* Nb₂MoGa₂ (No. 127): HSE06 theoretical band gap Eg 0.0 eV
* PdAuIn (No. 166): HSEsol+SOC theoretical band gap Eg 0.0 eV
* BaMg₂Bi₂ (No. 139), (101) facet, film 13.2 angstroms in thickness: r2SCAN theoretical band gap Eg 0.9 eV
* Cd₂Nb₂O₇ (No. 12): SOGGA11-X theoretical band gap Eg 6.8 eV
* NiCuAl (No. 63), (001) facet, film 3.8 angstroms in thickness: HSE06 theoretical band gap Eg 0.0 eV
* Ta₈Nb₃ (No. 12), (100) facet, film 7.7 angstroms in thickness: HISS theoretical band gap Eg 0.0 eV
* UO3 (P212121), (100) surface, 13.0 Å film: HSE06 theoretical band gap Eg 3.7 eV [experiment: bulk UO3 (phase not stated): band gap 2.3 eV]
* ordered PbSe₀.₄Te₀.₆ (No. 139): r2SCAN+rVV10 theoretical band gap Eg 0.7 eV
* Si₆CGe₅ (No. 5): HSE06 theoretical band gap Eg 0.7 eV
* Ti₆BP₂ (No. 189), (101̄0) facet, film 5.6 angstroms in thickness: HSE06 theoretical band gap Eg 0.0 eV
* ZnPSeS₂ (No. 12), 2D sheet, thickness 1 layer: HSE06+D3 theoretical band gap Eg 3.1 eV
* HfVSn2O8 (Immm): HISS theoretical band gap Eg 4.1 eV
* In2Al (C2/c): HSE06 theoretical band gap Eg 0.0 eV
* Na₃AuO₂ (No. 136), (100) facet, film 14.5 angstroms in thickness: HSE06 theoretical band gap Eg 2.6 eV
* GeSbTe₃ (No. 160): HSE06 theoretical band gap Eg 0.0 eV
* DyVO4 (I41/amd), (110) surface, 7.6 Å film: PBEsol (remark: doubtful: the run may have ended in a false, metastable or unconverged electronic or spin state) theoretical band gap Eg 0.0 eV [experiment: bulk DyVO4 (I41/amd): band gap 3.65 eV (powder, diffuse reflectance)]
* ordered Sn₀.₅Ge₀.₅O₂ (No. 12), (001) facet, film 22.3 angstroms in thickness: r2SCAN+D3(BJ) theoretical band gap Eg 3.0 eV
* ordered BeSn₀.₅Si₀.₅P₂ (No. 82), (100) facet, film 13.1 angstroms in thickness: LDA (remark: doubtful: the gap is so narrow that the bands may be crossed or inverted) theoretical band gap Eg 0.1 eV
* La₃Au₄Sn₂ (No. 12), (010) facet, film 4.7 angstroms in thickness: PBEsol theoretical band gap Eg 0.0 eV
* LuScCu₂O₂Se₂ (No. 99): DSH theoretical band gap Eg 2.6 eV
* 1T-NbS₂: HSE06+D3(BJ) theoretical band gap Eg 0.0 eV [experiment: NbS2 (2H, P63/mmc): band gap 0 eV (a metal, no gap)]
* Zr₃CoGe₂ (No. 62), (001) facet, film 10.4 angstroms in thickness: PBEsol theoretical band gap Eg 0.0 eV
* VZrCN (No. 166), (112̄0) facet, film 6.2 angstroms in thickness: HSE06 theoretical band gap Eg 0.0 eV
* Hf₂Si (No. 140), (100) facet, film 9.8 angstroms in thickness: HISS theoretical band gap Eg 0.0 eV